Computed values

We ran EAM (force field) on MoAg (P-6m2) and found that its average volume per atom is 17 Å³/atom. When MoAsBr (R3m) (at 1 GPa) is calculated with PBE+D3(BJ), the average volume per atom is 19 Å³/atom. We ran DFT-LDA on Cs2SnBr4Cl2 (I4/mmm) and found that its average volume per atom is 31 Å³/atom. When ordered CoNiGe0.5Si1.5 (Pm) (under biaxial strain of -3% in the (001) plane) is calculated with DFT (PBE), the average volume per atom is 12 Å³/atom. When ordered Ta0.5Nb0.5As0.25P0.75 (C2) (ε_[100] = -1%, uniaxial) is calculated with DFT (PBE), the average volume per atom is 16 Å³/atom. We ran GFN1-xTB (tight binding) on Ge2SiC (P3m1) (at 0.5 GPa) and found that its average volume per atom is 18 Å³/atom. We ran MACE-MPA-0 (machine-learned potential) on RuAs (P63/mmc) and found that its average volume per atom is 16 Å³/atom. When HfZr3C3N (R3m) (+0.8% biaxial strain in the (0001) plane) is calculated with PET-OMAD-S (machine-learned potential), the average volume per atom is 13 Å³/atom. We ran DFT (PBE) on corundum-type In2O3 and found that its average volume per atom is 13 Å³/atom. As measured, it has a volume of 12.61 Å³/atom (diffraction). When PtNi3Ge2Si2 (Pm) is calculated with DFT (PBE), the average volume per atom is 14 Å³/atom. We ran DFT (PBE) on Sr2SnTiO6 (I4/m) and found that its average volume per atom is 13 Å³/atom. We ran DFT (PBEsol) on ScTaB2 (Pmn21) (ε_[010] = -0.75%, uniaxial) and found that its average volume per atom is 12 Å³/atom.